Calculated properties

At the revPBE0 level, Ag8Cd4Sn4Te15Se [Cm] shows a computed widest gap near the Fermi level of 1.284 eV and a computed gap between filled and empty levels of 1.284 eV.
According to DFT (LDA), ordered W<sub>0.25</sub>Mo<sub>0.75</sub>S<sub>1.5</sub>Se<sub>0.5</sub> [Imm2, No. 44] has a computed widest gap near the Fermi level of 0.730 eV and a computed gap between filled and empty levels of 0.730 eV.
Experiment gives Bi1.5In0.5Se3 (alloy, R-3m) a band gap of 0.6 eV (film, optical). At the hybrid DFT (HSE06) level, Sn at the In position in Bi<sub>3</sub>InSe<sub>6</sub> [Cmc2<sub>1</sub>, No. 36] (site fraction 1/4) shows a computed widest gap near the Fermi level of 1.225 eV and a computed gap between filled and empty levels of 0.000 eV.
At the HSE06+D3(BJ) level, a neutral vacant Se site (site 1 of 2) in ordered InTe<sub>0.5</sub>Se<sub>0.5</sub> [P3m1, No. 156] (32-atom supercell) shows a computed widest gap near the Fermi level of 0.634 eV and a computed gap between filled and empty levels of 0.634 eV.